First-principles data

Task: estimate the r²SCAN result for ordered Ge0.5Si0.5O2 [P-3m1].
Answer: atomic volume 18.7 Å³/atom

Task: estimate the r²SCAN result for GaTa [Cmmm].
Answer: average DOS within approximately ±0.4 eV of the Fermi level 0.396 states/eV per atom

Q: What does PBE0@PBE give for Na2BiSbO6 [R3] (+0.5% biaxial strain in the (0001) plane)?
A: The theoretical Eg (direct) is 3.936 eV.

Q: What does revPBE give for Zn4Ta2O9 [P-3c1] (+1% isotropic strain within the (10-10) plane)?
A: The theoretical Eg (direct) is 3.420 eV.

Task: estimate the r²SCAN result for ordered Mg0.25Zn0.75S0.5Se0.5 [P3m1].
Answer: theoretical Eg (direct) 2.121 eV

Task: estimate the PBE0@PBE result for ZrSn3S8 [C2/m] (-0.5% uniaxial strain along [010]).
Answer: theoretical Eg (direct) 2.294 eV

Task: estimate the r²SCAN result for Y3InN4 [R-3m] (-2.4% uniaxial deformation along [0001]).
Answer: atomic volume 13.9 Å³/atom

Task: estimate the GGA-PBE result for MoNbN2 [P-6m2].
Answer: average DOS within approximately ±0.2 eV of the Fermi level 0.450 states/eV per atom and ⟨vF⟩ 3.986 10⁵ m/s

Q: What does GGA-PBE give for CdMn3Te4 [P-3m1] (FM ordering)?
A: The cell parameter a is 4.239 Å, the lattice parameter c is 12.71 Å, the D_calc is 6.614 g/cm^3 and the mean nearest-neighbour (NN) spacing is 2.893 Å.

Task: estimate the MACE-MPA-0 (machine-learned potential) result for CuCo2 [P-6m2].
Answer: ΔHf 0.08 eV per atom

Task: estimate the WC result for Na4CaCS [P-6m2] ([11-20], [0001] shear strain component = +4.5%).
Answer: theoretical E_gap 0.00 eV

Q: What does GGA-PBEsol give for Pt6GeSi2 [P-62m]?
A: The cell parameter a is 6.624 Å, the lattice parameter c is 3.482 Å, the D_calc is 16.31 g/cm^3 and the mean nearest-neighbour (NN) spacing is 2.431 Å.

Task: estimate the GGA-PBEsol result for KLaIrO4 [I4mm] (+1.5% biaxial strain in the (110) plane).
Answer: cell parameter a 3.907 Å, lattice parameter c 12.70 Å, D_calc 7.440 g/cm^3, mean nearest-neighbour (NN) spacing 2.124 Å, distance from iridium to the closest atom in its first coordination shell 1.976 Å and longest center-to-vertex distance in the Ir coordination polyhedron 2.076 Å

Q: What does GGA-PBEsol give for Cs2PdI6 [I4/mmm] (-1% isotropic strain within the (001) plane)?
A: The strain perpendicular to the (001) plane is 0.238 %.

Task: estimate the PET-OMAD-S (machine-learned potential) result for Zn3SnTe4 [P4/mmm].
Answer: atomic volume 24.8 Å³/atom

Task: estimate the PET-OMat-S (machine-learned potential) result for EuSrVO4 [I4mm].
Answer: C44 68.73 GPa

Task: estimate the HSE06@PBE result for K2TaNbO6 [P4/mmm] (-0.5% biaxial strain in the (110) plane).
Answer: theoretical Eg (direct) 3.870 eV

Q: What does r2SCAN+rVV10 give for Ti3Pt3GeSi2 [P-62m] (remark: doubtful: it includes the strain energy of another functional's geometry)?
A: The ΔHf is -0.97 eV per atom.

Task: estimate the GGA-PBEsol result for zinc-blende CdS [F-43m] (-2% isotropic strain within the (001) plane).
Answer: atomic volume 24.3 Å³/atom
Experiment gives unstrained CdS (F-43m) a volume of 24.81 Å³/atom (diffraction).

Q: What does GGA-PBE give for Li2NbBiO6 [R3] (+2.4% biaxial strain in the (0001) plane)?
A: The energy difference ΔE with respect to the unstrained lattice is 8.972 meV atom⁻¹ and the direction-averaged in-plane stress σip (positive for tension) is 5.091 GPa.

Q: What does GGA-PBE give for AuInO3 [C2/c] (-1% isotropic strain within the (010) plane)?
A: The atomic volume is 14.1 Å³/atom.

Task: estimate the HSE06@PBE result for an isolated sheet of ordered In0.5Ga0.5S0.5Se0.5.
Answer: theoretical Eg (direct) 2.193 eV

Task: estimate the GGA-PBEsol result for ordered Ta0.5Nb0.5Bi [Pc].
Answer: Bi-site bond length averaged over the 6 nearest neighbours 2.856 Å

Q: What does HSE06@PBE give for AsPS3 [C2/m] (in the AsPSe3 lattice)?
A: The theoretical Eg (direct) is 1.264 eV.